Simulation summary

compound  symmetry  case  functional  ΔH_f [eV atom⁻¹]  expt.
NaRh2GaP  I4mm, no. 107  -  r2SCAN+rVV10  -0.7  -
U3NbSb5  P63/mcm  -  r2SCAN+rVV10  -0.6  -
NiBe6BC2  I4/mmm, no. 139  spin-unpolarized  r2SCAN meta-GGA  -0.1  -
CaSb2O4  I4/mmm, no. 139  -  r2SCAN+rVV10  -2.0  -
ThTe  Pnma, no. 62  -  DFT (PBE)  -1.0  -
Rb2NaCrCl6  Fm-3m, no. 225  -  r2SCAN+U+rVV10  -1.9  -
CrB-type SrSi  -  -  DFT (PBE)  -0.5  formation enthalpy -103.4 kJ/mol (powder, 298 K, Knudsen effusion mass spectrometry and weight loss)
Li6NbPS8  Pm, no. 6  -  r2SCAN meta-GGA  -1.2  -
ZrMn6Sn2Ge2As2  P6/mmm, no. 191  -  r2SCAN meta-GGA  -0.2  -
Co4InO8  F-43m, no. 216  -  r2SCAN+U  -1.2  -
KTaN2  P63/mmc, no. 194  -  r2SCAN+rVV10  -1.1  -
CuAgZn2  Fm-3m, no. 225  -  r2SCAN meta-GGA  0.0  -
MgBe4CN2  R-3m, no. 166  -  DFT (PBE)  -0.7  -
AgAuI2  P-42m, no. 111  -  r2SCAN+rVV10  -0.1  -
LiCu3Se3  C2/m, no. 12  -  r2SCAN+rVV10  -0.4  -
TaNb2B2  P4/mbm  -  DFT (PBE)  -0.7  -
Li8SnB  R-3m, no. 166  -  r2SCAN meta-GGA  0.0  -
spinel CdCr2O4  -  -  r2SCAN meta-GGA  -2.1  -
GdLuO3  Pnma, no. 62  -  r2SCAN meta-GGA  -3.7  -
Ag2Te  P21/c, no. 14  -  DFT (PBE)  0.0  formation enthalpy -36 kJ/mol (monoclinic, 298 K)
Hg3BeTe4  P-43m, no. 215  -  HSE06 hybrid DFT  -0.3  -
GdWB  P-62m, no. 189  -  r2SCAN meta-GGA  0.3  -
Ca2PtZn  Pmn21  -  r2SCAN meta-GGA  -0.7  -
ZnPH  Cc  -  r2SCAN meta-GGA  -0.1  -